Simulation summary

monoclinic Sr2LaBi2F13 (#8) (nonmagnetic calculation) was studied in DFT (PBE), where its volume equals 15.5 Å^3/atom.
tetragonal Mn2Sb was studied in r2SCAN meta-GGA, where its density equals 6.81 g/cm^3, its energy above the convex hull of competing phases equals -2 meV/atom, its cohesive energy per atom equals 3.17 eV per atom and its density of states at the Fermi level equals 0.53 per eV per atom. When Mn2Sb (P4/nmm) is measured, the density is 7 g/cm³.
Within r2SCAN meta-GGA, tetragonal Sr2FeRuO6 (#139) is found to have a density of 5.88 g/cm^3 and an energy above the convex hull of competing phases of 6 meV/atom.
Within r2SCAN+U, orthorhombic Mo3O(P2O7)2 (#59) is found to have a net spin moment of 0.00 μ_B/atom.
Li2Ni3IrO8 (C2/m) was studied in r2SCAN+U, where its density equals 5.98 g/cm^3, its energy above the convex hull of competing phases equals 19 meV/atom and its density of states at the Fermi level equals 0.22 per eV per atom.
hexagonal CrCoAs (#189) was studied in DFT (PBE), where its net spin moment equals 0.35 μ_B/atom.
Within PBE against the same structure, orthorhombic ZrCuZn (#74) (compare: structure) is found to have a ΔE_PBE relative to the trial's reported lower-energy structure of 50 meV/atom.
orthorhombic La4Ni3O10 (#64) was studied in r2SCAN meta-GGA, where its volume equals 12.2 Å^3/atom. Experiment gives it a volume of 12.16 Å³/atom (diffraction).
PrAu4Bi (F-43m) was studied in r2SCAN meta-GGA, where its density equals 14.42 g/cm^3, its energy above the convex hull of competing phases equals 51 meV/atom and its density of states at the Fermi level equals 0.19 per eV per atom.
tetragonal TlCl2 (#121) was studied in r2SCAN+rVV10, where its formation enthalpy equals -1.01 eV per atom.
Within PET-MAD, harmonic (on a structure that the potential relaxed and DFT didn't), hexagonal LaNi2H7 (#191) is found to have a lowest Γ-point optical phonon frequency from a machine-learned potential (negative if imaginary) of -391 cm^-1, an ω_max(Γ) (MLIP, no LO-TO splitting) of 1400 cm^-1, a lowest phonon frequency at cell-doubling wavevectors from a machine-learning potential (negative if imaginary) of -361 cm^-1, a frequency of the most unstable phonon mode with a machine-learned interatomic potential (negative, or 0 if all modes are stable) of -391 cm^-1 and a phonon ω_max (MLIP) of 1607 cm^-1.
Within DFT (PBE), Cs3TeI (Pnma) is found to have a density of 3.74 g/cm^3, an energy above the convex hull of competing phases of 34 meV/atom and a cohesive energy per atom of 2.39 eV per atom.
HfSe2S (P21/m) was studied in HSE06 hybrid DFT, where its calculated minimum direct band gap equals 1.27 eV.
monoclinic Ir2SiS3 (#4) was studied in r2SCAN meta-GGA, where its calculated energy band gap equals 0.00 eV.
CsFeO2 (P212121) was studied in r2SCAN+U, where its largest atomic magnetic moment equals 3.67 μB, its net magnetization equals 0.00 T and its energy of the lowest non-ferromagnetic order relative to the ferromagnetic state equals -349 meV per magnetic atom. Experiment gives CsFeO2 (Pbca) an ordered moment of 3.9 μB (for Fe, neutron powder diffraction).
Within r2SCAN+rVV10, trigonal CdPdCl6 (#163) is found to have a density of 3.65 g/cm^3, an energy above the convex hull of competing phases of -27 meV/atom and a cohesive energy per atom of 2.63 eV per atom.
Within DFT (PBEsol), hexagonal ScHfTi (#194) is found to have a calculated energy band gap of 0.00 eV.
Within r2SCAN+U, orthorhombic KCoO2 (#33) is found to have a calculated minimum direct band gap of 1.68 eV.
Within r2SCAN+rVV10, Cs2BiBr6 (Fm-3m) is found to have a net spin moment of 0.00 μ_B/atom.
tetragonal V4TcAs4 (#87) was studied in r2SCAN meta-GGA, where its elastic shear modulus equals 83 GPa and its Young's modulus equals 205 GPa.
ThAsS (P4/nmm) was studied in r2SCAN meta-GGA, where its formation enthalpy equals -1.76 eV per atom.
Within r2SCAN meta-GGA, Sc3TaC4 (Pm-3m) is found to have a density of 6.29 g/cm^3, an energy above the convex hull of competing phases of 175 meV/atom, a cohesive energy per atom of 6.85 eV per atom and a density of states at the Fermi level of 0.40 per eV per atom.
Within r2SCAN meta-GGA, BeCN2 (R-3c) is found to have a formation enthalpy of -0.43 eV per atom.
Within r2SCAN meta-GGA, orthorhombic Ca2MgP2 (#26) is found to have a formation enthalpy of -1.15 eV per atom.
trigonal BaMn2N2 (#164) was studied in r2SCAN meta-GGA, where its formation enthalpy equals -0.57 eV per atom.
Ba2CoWO6 (Fm-3m) was studied in r2SCAN meta-GGA, where its density equals 7.66 g/cm^3 and its cohesive energy per atom equals 6.00 eV per atom.
chalcopyrite CuGaS2 (metal: Li) was studied in r2SCAN meta-GGA, where its reduction potential vs. Li equals 1.92 V and its theoretical Li capacity of the first reduction plateau equals 136 mAh/g.
monoclinic MgPtI4 (#14) was studied in optB86b-vdW, where its net spin moment equals 0.00 μ_B/atom.
monoclinic PdCrCl6 (#12) was studied in r2SCAN+U+rVV10, where its volume equals 22.7 Å^3/atom.
NaCo3O4 (I-42m) was studied in r2SCAN+U, where its density equals 4.43 g/cm^3 and its energy above the convex hull of competing phases equals 87 meV/atom.
elpasolite Rb2KBiF6 was studied in r2SCAN meta-GGA, where its formation enthalpy equals -2.80 eV per atom.
Within r2SCAN+U, monoclinic Li6Ni13Si6O32 (#12) is found to have a volume of 9.0 Å^3/atom.